Computed values

When orthorhombic HfNb2TaC4 (hafnium niobium tantalum carbide) in Pmm2 is calculated with DFT (PBEsol), the volumetric mass density is 10.94 g/cm3, the avg. NN distance r_NN is 2.229 Å, the lattice parameter along the a axis is 3.170 Å, the cell length b is 4.476 Å, the cell parameter along the c axis is 6.348 Å and the avg. NN distance at the Hf site (6 neighbors) is 2.251 Å.
When monoclinic MgHg3SSe2Te in Cm (biaxially strained by -1.2% in the (100) plane) is calculated with r2SCAN meta-GGA, the cell volume per atom is 28.8 Å³/atom.
When orthorhombic Ba4SiGeO8 in Pmn21 (pressurized to 8 GPa) is calculated with DFT (PBEsol), the calculated electronic band gap is 4.83 eV.
We ran MACE-MPA-0 (machine-learned potential) on orthorhombic La-Ag-Zn compound LaAg4Zn in Cmmm and found that its incompressibility is 68 GPa.
When monoclinic CaH4O2Br2 in C2/m is calculated with r2SCAN meta-GGA (remark: without LO-TO splitting), the highest optical phonon frequency at Γ is 3626 1/cm.
When CaFeOS in P21 is calculated with DFT-LDA, the net spin moment is 0.00 μ_B/atom.
We ran DFT (PBEsol) on tetragonal V-Rh-Au compound V4RhAu3 in I4/mmm and found that its cell volume per atom is 14.4 Å³/atom.
When monoclinic Li2Pb2Se3 (lithium lead selenide) in C2/m is calculated with BLYP, the cell volume per atom is 29.3 Å³/atom.
We ran SCAN on indium(III) antimonide-I (uniaxial [110] strain of +3.6%) and found that its cell volume per atom is 35.3 Å³/atom. In experiments on unstrained InSb (F-43m), the volume is 33.85 Å³/atom (diffraction).
We ran r2SCAN meta-GGA on Ba2Ag5SbSe5S in Cm and found that its lowest Γ-point phonon frequency excluding acoustic modes (imaginary reported as negative) is -100.2 1/cm.
When monoclinic InAlGaP3 (indium aluminum gallium phosphide) in Cc is calculated with DFT (PBEsol), the hole effective mass (harmonic mean over directions) is 0.242 m_0, the Hill shear modulus is 42.55 GPa, the Young's modulus (Voigt–Reuss–Hill average) is 108.2 GPa, the highest Γ-point phonon frequency of the simulation cell is 432.8 1/cm, the energy relative to the composition-weighted average of InAl2P3 and InGa2P3 in their Cc forms is 1.946 meV per atom and the Poisson's ratio (Hill) is 0.272.
When VSeBr in P21/m (at 6 GPa) is calculated with DFT-LDA, the largest local magnetic moment (spin contribution) is 2.209 μB.
We ran HISS+SOC on orthorhombic Ir-Rh compound Ir2Rh in Immm and found that its calculated electronic band gap is 0.00 eV.
We ran TM on monoclinic HfZrGe2 (hafnium zirconium germanide) in Pm (remark: doubtful: it includes the strain energy of another functional's geometry) and found that its energy relative to the composition-weighted average of ZrGe and HfGe in their Cmcm forms is 1.486 meV per atom.
We ran PET-OMAD-S (machine-learned potential) on cubic Ti-V-Mo compound TiV2Mo in Fm-3m and found that its Hill shear modulus is 22.70 GPa, its Young's modulus (Voigt–Reuss–Hill average) is 65.13 GPa, its elastic tensor component C11 is 227.2 GPa, its elastic tensor component C12 is 136.1 GPa, its elastic tensor component C44 is 13.67 GPa and its Poisson's ratio (Hill) is 0.435.
We ran DFT (PBEsol) on rhombohedral ScV3O6 (scandium vanadium oxide) in R3 and found that its enthalpy of formation is -2.60 eV atom⁻¹.
We ran PBEsol+DMFT on cubic Nb-Ta-Mo compound NbTa2Mo in F-43m and found that its largest persistent d-electron local moment in the paramagnet is 0.107 μB, its maximum instantaneous local moment of a d shell is 1.756 μB and its quasiparticle mass enhancement factor m*/m_b is 1.048.
When Ti3Fe2Zn in P4/mmm is calculated with r2SCAN meta-GGA, the cell volume per atom is 13.5 Å³/atom.
We ran rMS-RPBEl on tetragonal Sc-Ir-In compound ScIr2In in P4/mmm and found that its enthalpy of formation is -0.59 eV atom⁻¹.
We ran DFT (PBEsol) on monoclinic V2TaC2 (vanadium tantalum carbide) in C2/c and found that its Debye temperature from elastic constants is 574.5 K.
When ZnTiO3 in Cmc21 (+3% uniaxial strain along [010]) is calculated with rigid-ion Morse (force field) (remark: doubtful: it relaxed to a cell whose proportions differ from the given one's by over 8%), the cell volume per atom is 10.4 Å³/atom.
We ran HSE06 hybrid DFT on CuAu-ordered CuInS2 in P-4m2 (+1% biaxial strain in the (001) plane, other dimensions held) (remark: without LO-TO splitting) and found that its highest optical phonon frequency at Γ is 299 1/cm. In experiments on unstrained CuInS2 (I-42d), the highest zone-centre phonon is 328 cm⁻¹ (infrared spectroscopy).
We ran PBEsol on HSE06 bands with spin–orbit coupling on trigonal SrAl2C2 (strontium aluminum carbide) in P-3m1 and found that its hole mobility within the (001) plane at room temperature is 70.34 cm²/Vs, its c-axis μ_p at room temperature is 34.48 cm²/Vs, its μ_p (∥ strained plane, avg., 300 K) is 70.34 cm²/Vs and its μ_h,⊥ (⊥ to strained plane, T = 300 K) is 34.48 cm²/Vs.
We ran HSE06 hybrid DFT on rhombohedral BaSrS2O8 in R-3 (pressurized to 5 GPa) and found that its cell volume per atom is 13.6 Å³/atom.